How well do first-principles methods describe Na3Cr2P3S12 (P21/c)?

Volume: calculated: DFT-r2SCAN 24.02 Å³/atom | measured: 23.59 Å³/atom (diffraction)